DFT results

| Compound | Space group | System | measured | Theory | Result |
|---|---|---|---|---|---|
| In4Al4As7Sb | Pm | Se substituting for As (site 6 of 7), 1 in 14 | - | r²SCAN | computed largest gap near E$_F$ 0.556 eV; computed energy of the lowest unoccupied state relative to the highest occupied state 0.000 eV |
| alpha-silicon nitride | P31c, No. 159 | - | optical gap 5.6 eV (powder, diffuse reflectance edge) | LDA | computed largest gap near E$_F$ 4.441 eV; computed energy of the lowest unoccupied state relative to the highest occupied state 4.441 eV |
| SnSiO$_4$ | Cmmm, No. 65 | tin-site indium, 1 in every 4 substituted | - | mBJ | computed largest gap near E$_F$ 3.904 eV; computed energy of the lowest unoccupied state relative to the highest occupied state 0.000 eV |
| Sn$_2$GeSiO$_8$ | Pmmm, No. 47 | tin-site indium (site 2 of 2), 1 in every 8 substituted | - | PBEsol+D3(BJ) | computed largest gap near E$_F$ 0.892 eV; computed energy of the lowest unoccupied state relative to the highest occupied state 0.000 eV |
| cadmium indium selenide | P$\bar{4}$2m, No. 111 | neutral cadmium monovacancy, cell size N$_{atoms}$ = 28 | undoped CdIn2Se4 (α, P-42m): band gap 1.51 eV (indirect, absorption edge) | HSE06@PBE | computed largest gap near E$_F$ 1.241 eV; computed energy of the lowest unoccupied state relative to the highest occupied state 1.241 eV; total spin moment m$_s$ of the cell 2 μB; maximum spin magnetic moment on a single atom 0.206 μB |
| 3C-silicon carbide | F$\bar{4}$3m, No. 216 | neutral helium interstitial, cell size N$_{atoms}$ = 54 | undoped SiC (F-43m): band gap 2.3 eV | GGA-PBEsol | computed largest gap near E$_F$ 1.411 eV; computed energy of the lowest unoccupied state relative to the highest occupied state 1.411 eV |
| Sc$_3$InN$_4$ | Pmmm, No. 47 | neutral nitrogen monovacancy (site 1 of 3), cell size N$_{atoms}$ = 32 | - | r²SCAN | computed largest gap near E$_F$ 0.376 eV; computed energy of the lowest unoccupied state relative to the highest occupied state 0.000 eV |
| 3R-tungsten disulfide | R3m, No. 160 | tungsten-site indium, 1 in every 16 substituted | undoped WS2 (3R, R3m): optical gap 2.07 eV | HSE | computed largest gap near E$_F$ 0.628 eV; computed energy of the lowest unoccupied state relative to the highest occupied state 0.000 eV; maximum spin magnetic moment on a single atom 0.083 μB |
| Cs2AuCuO2 | C2/m | Pb substituting for Cu, 1 in 6 | - | r²SCAN | computed largest gap near E$_F$ 0.643 eV; computed energy of the lowest unoccupied state relative to the highest occupied state 0.000 eV |
| Y$_2$ScInN$_4$ | C2/m, No. 12 | indium-site magnesium, 1 in every 4 substituted | - | GGA-PBE | computed largest gap near E$_F$ 0.893 eV; computed energy of the lowest unoccupied state relative to the highest occupied state 0.000 eV |
| rock-salt potassium chloride | - | - | band gap 8.5 eV | B3LYP | computed largest gap near E$_F$ 6.965 eV; computed energy of the lowest unoccupied state relative to the highest occupied state 6.965 eV |
| rutile SnO2 | P42/mnm | - | band gap 3.6 eV (tetragonal) | GGA-PBE | computed largest gap near E$_F$ 0.914 eV; computed energy of the lowest unoccupied state relative to the highest occupied state 0.914 eV |